Formula  Space group  Case  Theory  Remark  Volume [Å³ per atom]  lab value
Pb3SnS4  P4/mmm  -  rSCAN  -  26.1  -
Cs2AcLaSe4  P2/m  -  PET-MAD-S 1.6 (machine-learned potential)  -  37.1  -
PbB2GeO6  R-3  -  PBEsol  -  11.0  -
PbBe7S5Se3  P3m1  -  PET-OMat-S+D3(BJ) (machine-learned potential)  -  16.7  -
TaAu5  C2/m  -  r2SCAN  -  17.6  -
L12 Pd3Sn  -  +2% biaxial strain in the (110) plane  PBEsol  -  16.1  unstrained Pd3Sn (Pm-3m): volume = 15.71 Å³/atom (diffraction)
MgCd2Zn2O5  R3m  -  r2SCAN+rVV10  -  13.3  -
ordered Si0.25Ge0.75  R3m  -  MACE-MPA-0 (machine-learned potential)  -  22.5  -
MgHfZrPd  P4mm  -  HSE06  -  20.0  -
HfSnGe2O8  Cmmm  -  PET-MAD-S 1.6 (machine-learned potential)  -  10.8  -
Ca4Cu3AuGa2  Cm  +1% biaxial strain in the (001) plane  PET-MAD-S 1.6 (machine-learned potential)  -  21.5  -
CsWBr6  R-3m  +4.5% biaxial strain in the (0001) plane  r2SCAN  -  37.7  -
In6S2Se2Te5  C2/m  -  rVV10  -  29.4  -
MgGa3  Pm-3m  -  PBEsol+SOC  -  17.7  -
VGa3  I4/mmm  -  SevenNet-0 (machine-learned potential)  -  14.9  -
W2MoS6  Cm  -  GFN1-xTB (tight binding)  doubtful: it relaxed to a cell whose proportions differ from the given one's by over 8%  17.1  -
CaScPt2Al  I-4m2  -  r2SCAN  -  20.4  -
ScAgSSe  R3m  -  PET-MAD-S 1.6 (machine-learned potential)  -  22.4  -
YAlO3  Pnma  -2.4% biaxial strain in the (001) plane  PET-MAD-S 1.6 (machine-learned potential)  -  9.9  unstrained YAlO3 (P63/mmc): volume = 12.34 Å³/atom (diffraction)
LuPd2Sn  Fm-3m  -  SevenNet-l3i5 (machine-learned potential)  -  19.0  volume = 18.34 Å³/atom (diffraction)
ZrTiPd2Si4  P4mm  -  r2SCAN  -  15.5  -
LiO  P42/mnm  -1.6% uniaxial strain along [100]  PBEsol  -  9.6  unstrained LiO (P63/mmc): volume = 8.47 Å³/atom (diffraction)
Ga3Al3P2Sb4  P3m1  -0.75% uniaxial strain along [11-20]  PET-OMat-S (machine-learned potential)  -  26.8  -
Si  Ia-3  -  WC  -  18.4  volume = 18.26 Å³/atom (diffraction)